With r²SCAN, we obtain for the (102) face of chalcopyrite LiGaTe2 a surface energy of 0.36 J/m2.
Calculations on the (001) face of tetragonal NiGa4 (I4/mmm) (non-spin-polarized) with r²SCAN yield a surface energy of 0.71 J/m2.
Calculations on Sc4TaN4 (P3m1) with r²SCAN (remark: the magnetic order is undecided) yield a magnetic moment of 0.10 μB/atom.
Calculations on Ba3Th2Ge3 (P63/mcm) with r2SCAN+rVV10 yield a density of 7.09 g/cm³, an energy above competing phases of 231 meV/atom, a cohesive energy of 4.44 eV/atom and a states at Fermi level of 0.78 per eV per atom.
With HSE06, we obtain for hexagonal CuSe (P63mc) a theoretical band gap of 0.00 eV.
With r²SCAN, we obtain for rhombohedral SnB6 (R-3m) a magnetic moment of 0.00 μB/atom.
Calculations on trigonal CsCaAu2As2 (P-3m1) with r²SCAN yield a volume of 27.4 Å³/atom.
With r²SCAN, we obtain for tetragonal LaCo3Ga4 (P4/mmm) a largest atomic moment of 1.47 μB, a magnetisation of 0.00 T and a size of the spin polarisation at Fermi level of 0.00 %.
With r2SCAN+U+rVV10, we obtain for monoclinic MgMo3F20 (P21/c) a formation energy of -2.66 eV/atom.
With r2SCAN+rVV10, averaged at 300 K, we obtain for orthorhombic Ge2SiO6 (Pnma) a mean hole mass of 3.20 mₑ.
With r2SCAN+rVV10, we obtain for Tl7TcP8O16F16 (C2/m) a volume of 16.1 Å³/atom.
With r²SCAN, we obtain for tetragonal GaZr2SbSe2 (P-4m2) a density of 7.15 g/cm³, an energy above competing phases of 3 meV/atom, a cohesive energy of 4.76 eV/atom and a states at Fermi level of 0.14 per eV per atom.
With r2SCAN+rVV10, we obtain for monoclinic As2Se3 (C2/m) a density of 5.31 g/cm³, an energy above competing phases of 14 meV/atom and a cohesive energy of 2.97 eV/atom. Experimentally, As2Se3 (amorphous, glass) has a density of 4.69 g/cm³. Experimentally, As2Se3 (phase not stated) has a cohesive energy of 2.93 eV per atom (heats of formation).
Calculations on Ca3Zn2Ta2SiO12 (I41/acd) with r²SCAN yield a magnetic moment of 0.00 μB/atom.
With r2SCAN+rVV10, we obtain for KLiAgSbS4 (P31) a bulk modulus of 33 GPa.
With r2SCAN+U, we obtain for monoclinic Cu2NiTiO4 (P2/c) a largest atomic moment of 1.67 μB, a magnetisation of 0.00 T and a lead of parallel spins over the best other order of -2 meV per magnetic atom.
With r²SCAN, we obtain for the (10-1) face of monoclinic Zr3O3N2 (C2/c) (remark: may be polar) a surface energy of 1.70 J/m2.
With HSE06, we obtain for orthorhombic Ba2ScInSe5 (Cmc21) a theoretical least direct gap of 2.19 eV and a theoretical band gap with spin-orbit coupling of 2.07 eV.
With r2SCAN+U, we obtain for tetragonal BaCdO2 (P-4m2) a density of 6.50 g/cm³.
Calculations on the (001) face of tetragonal RuPt (P4/nmm) with the study of adsorption in the RPA (on RPBE's orbitals and structures) yield an energy of CO on one atom less that at its best other site, in the RPA of 0.01 eV and an energy of H on one atom less that at its best other site, in the RPA of 0.17 eV.
Calculations on monoclinic MgV2N3 (Cm) with r²SCAN yield a formation energy of -1.22 eV/atom.
Calculations on tetragonal Ti5Re3Cd2 (P4mm) with r2SCAN+rVV10 yield a shear modulus of 69 GPa and a Young's modulus of 179 GPa.
With r²SCAN, we obtain for monoclinic ScTi3Sn7SbO16 (P2/m) a formation energy of -2.22 eV/atom.
Calculations on tetragonal TaMo2N (P4/nmm) with r²SCAN yield a formation energy of -0.66 eV/atom.
With r²SCAN, we obtain for trigonal Hf4AsN4Te (P-3m1) a magnetic moment of 0.00 μB/atom.
Calculations on cubic GaBF4 (P213) with r²SCAN yield a formation energy of -2.61 eV/atom.
With r2SCAN+rVV10, we obtain for orthorhombic GaAsO4 (Cmcm) a density of 5.26 g/cm³, an energy above competing phases of 15 meV/atom and a cohesive energy of 4.61 eV/atom. Experimentally, GaAsO4 (hexagonal, P3121) has a density of 4.2 g/cm³ (calculated from X-ray cell).
With r²SCAN, we obtain for scheelite-type LuAsO4 a volume of 11.3 Å³/atom. Measurements on LuAsO4 (I41/amd) find a volume of 12.53 Å³/atom (diffraction).
With QSGW with the vertex, we obtain for cubic HgIn2O4 (Fd-3m) a band gap by QSGW with the vertex of 2.69 eV and a least direct gap by QSGW with the vertex of 2.73 eV.
Calculations on orthorhombic Na2Zn2TeO6 (C2221) with r²SCAN yield a shear modulus of 41 GPa and a Young's modulus of 106 GPa.
With r²SCAN, we obtain for the (001) surface of SrSnO2 (Pmmn) (remark: on (001), next to Sn) a barrier to splitting gaseous H2 in r2SCAN of 0.76 eV, an energy of H2's fragments side by side in r2SCAN of 0.37 eV and a transition-state energy for splitting H2 in r2SCAN of 0.76 eV.
Calculations on KZnAs (P4/nmm) with r2SCAN+rVV10 yield a density of 4.20 g/cm³, an energy above competing phases of 29 meV/atom and a cohesive energy of 2.45 eV/atom.